Calculated properties

Within hybrid DFT (HSE06), indium aluminum nitride (InAlN2) (space group Pna2_1) is found to have a high-frequency relative permittivity of 5.22, a RI of 2.29, a n_max − n_min of 0.061, a reflectance in the transparent region below the gap of 0.153 and an electronic polarizability of 7.10 Å³ per formula unit.
Within DFT (r2SCAN), GeO2 (space group Ima2) is found to have a high-frequency relative permittivity of 2.30, an ionic contribution to the dielectric constant of 1.83, a RI of 1.52, a n_max − n_min of 0.044, a reflectance in the transparent region below the gap of 0.042 and an electronic polarizability of 4.17 Å³ per formula unit. Experimentally, GeO2 (P42/mnm) has an electronic permittivity of 4.4 (along c). Experimentally, GeO2 (amorphous) has a refractive index of 1.608 (at 589 nm, 293 K). Experimentally, GeO2 (hexagonal, P3121) has a size of the birefringence of 0.04.
Within hybrid DFT (HSE06), FePdTeO6 (space group P4_2nm) is found to have a high-frequency relative permittivity of 6.51, a RI of 2.55, a n_max − n_min of 0.157, a reflectance in the transparent region below the gap of 0.191 and an electronic polarizability of 15.5 Å³ per formula unit.
NiSnO3 (space group R3c) was studied in hybrid DFT (HSE06), where its high-frequency relative permittivity equals 4.28, its RI equals 2.07, its n_max − n_min equals 0.022, its reflectance in the transparent region below the gap equals 0.121 and its electronic polarizability equals 6.88 Å³ per formula unit.
tungsten oxide (WO3) (space group Pnma) was studied in DFT (r2SCAN) (remark: has imaginary modes), where its high-frequency relative permittivity equals 7.94, its RI equals 2.82, its n_max − n_min equals 0.042, its reflectance in the transparent region below the gap equals 0.227, its electronic polarizability equals 8.70 Å³ per formula unit and its ωLO,max equals 913 1/cm. Measurements on WO3 (P21/c) find an electronic permittivity of 5 (300 K), a refractive index of 2.5 (single crystal, 298 K, mean of principal indices, modified Chaulnes method) and a size of the birefringence of 0.42 (single crystal, 298 K, maximum birefringence, modified Chaulnes method).
CaPO3 (space group P21/c) was studied in DFT (r2SCAN), where its high-frequency relative permittivity equals 2.56, its ionic contribution to the dielectric constant equals 3.28, its RI equals 1.60, its n_max − n_min equals 0.091, its reflectance in the transparent region below the gap equals 0.053 and its electronic polarizability equals 6.27 Å³ per formula unit.
Within DFT (r2SCAN), P2O5 (space group Fdd2) is found to have a high-frequency relative permittivity of 2.43, an ionic contribution to the dielectric constant of 2.29, a RI of 1.56, a n_max − n_min of 0.045, a reflectance in the transparent region below the gap of 0.048 and an electronic polarizability of 6.84 Å³ per formula unit. When it is measured, the refractive index is 1.589 (O-form, orthorhombic, at 589 nm, greatest principal value) and the size of the birefringence is 0.044 (orthorhombic (metastable)).
α-SnSe was studied in r2SCAN and r2SCAN+rVV10, where its high-frequency relative permittivity equals 15.0, its ionic contribution to the dielectric constant equals 15.4, its RI equals 3.88, its n_max − n_min equals 0.259, its reflectance in the transparent region below the gap equals 0.348 and its electronic polarizability equals 10.7 Å³ per formula unit. In experiments on it, the electronic permittivity is 18 (single crystal, along b, 295 K, far-infrared reflectance) and the refractive index is 3.9 (orthorhombic distorted rock salt, 300 K).
βII-Li2FeSiO4 was studied in hybrid DFT (HSE06), where its high-frequency relative permittivity equals 2.91, its RI equals 1.71, its n_max − n_min equals 0.040, its reflectance in the transparent region below the gap equals 0.068 and its electronic polarizability equals 7.63 Å³ per formula unit.
potassium zirconium fluoride (K2ZrF6) (space group C2/c) was studied in hybrid DFT (HSE06), where its high-frequency relative permittivity equals 2.18, its RI equals 1.48, its n_max − n_min equals 0.028, its reflectance in the transparent region below the gap equals 0.037 and its electronic polarizability equals 8.72 Å³ per formula unit. Measurements on it find a refractive index of 1.455 (monoclinic, at 589 nm).
Within r2SCAN and r2SCAN+rVV10, yttrium bismuth selenide (YBiSe3) (space group R3m) is found to have a high-frequency relative permittivity of 9.58, an ionic contribution to the dielectric constant of 17.9, a RI of 3.09, a n_max − n_min of 0.565, a reflectance in the transparent region below the gap of 0.262 and an electronic polarizability of 25.2 Å³ per formula unit.
La2N2Te (space group C2/c) was studied in hybrid DFT (HSE06), where its high-frequency relative permittivity equals 8.75, its RI equals 2.96, its n_max − n_min equals 0.136, its reflectance in the transparent region below the gap equals 0.245 and its electronic polarizability equals 19.0 Å³ per formula unit.